Computed values

At the DFT (r2SCAN) level, Rh2O3(II)-type In2O3 (remark: without LO-TO splitting) shows a top optical phonon of 619 cm⁻¹. Experiment gives In2O3 (cubic bixbyite, Ia-3) a highest zone-centre phonon of 636.2 cm⁻¹ (single crystal, 10 K, Raman spectroscopy).
At the r2SCANh level, monoclinic FeVP2S6 in C2, no. 5 shows a calculated band gap of 2.05 eV.